{"compound": "ZnBe3Se4", "space_group": "Pmm2", "method": "r²SCAN+rVV10", "magnetic moment per atom [μ_B/atom]": 0.00}
{"compound": "Zn2Ni6C", "space_group": "P4/mmm", "method": "r2SCAN", "minimum site-exchange energy of two unlike atoms [eV]": 0.83}
{"compound": "wurtzite-derived Zn2SbN3", "method": "HSEsol", "computed Eg (direct) [eV]": 1.62, "density ρ [g/cm^3]": 6.47, "E_compound − E_competing phases [meV per atom]": 74, "measured": "Zn2SbN3 (alloy, P63mc): band gap 1.55 eV (film, 4.25 K, near-band-edge photoluminescence)"}
{"compound": "Li3Mn2SiTe6", "space_group": "C2", "method": "r2SCAN", "largest site-resolved magnetic moment [Bohr magnetons]": 4.28, "μ0M [T]": 0.29, "magnitude of the spin polarization at the Fermi level [%]": 100, "energy gain of the FM state over the most stable alternative spin configuration [meV per magnetic atom]": 34.3}
{"compound": "Bi3Ca2Sr2K3F20", "space_group": "Cmmm", "method": "r2SCAN", "E_form [eV atom⁻¹]": -3.35}
{"compound": "Na2KSbSe3", "space_group": "P213", "method": "r²SCAN+rVV10", "magnetic moment per atom [μ_B/atom]": 0.00}
{"compound": "CuNd2BaO5", "space_group": "P4/mbm", "method": "r2SCAN", "E_form [eV atom⁻¹]": -2.86}
{"compound": "CoMn", "space_group": "Pm-3m", "system": "elements: metals", "method": "r2SCAN", "minimum site-exchange energy of two unlike atoms [eV]": -0.43}
{"compound": "Ti2Hf5N8", "space_group": "C2/m", "method": "r2SCAN", "density ρ [g/cm^3]": 10.54, "E_compound − E_competing phases [meV per atom]": 10, "E_coh per atom [eV atom⁻¹]": 7.23, "DOS at the Fermi level [per eV per atom]": 0.24}
{"compound": "SnInZnN3", "space_group": "C222", "method": "HSE06", "computed energy band gap [eV]": 0.91}
{"compound": "Rh5NaP3", "space_group": "P4/nmm", "system": "compare: mixture", "method": "RPBE", "V_RPBE [Å³/atom]": 15.76, "E_form (GGA-RPBE) [eV atom⁻¹]": -0.692}
{"compound": "FeMg", "space_group": "P6/mmm", "method": "PBEsol", "largest site-resolved magnetic moment [Bohr magnetons]": 2.37, "μ0M [T]": 0.00, "magnitude of the spin polarization at the Fermi level [%]": 0.00, "energy gain of the FM state over the most stable alternative spin configuration [meV per magnetic atom]": -13}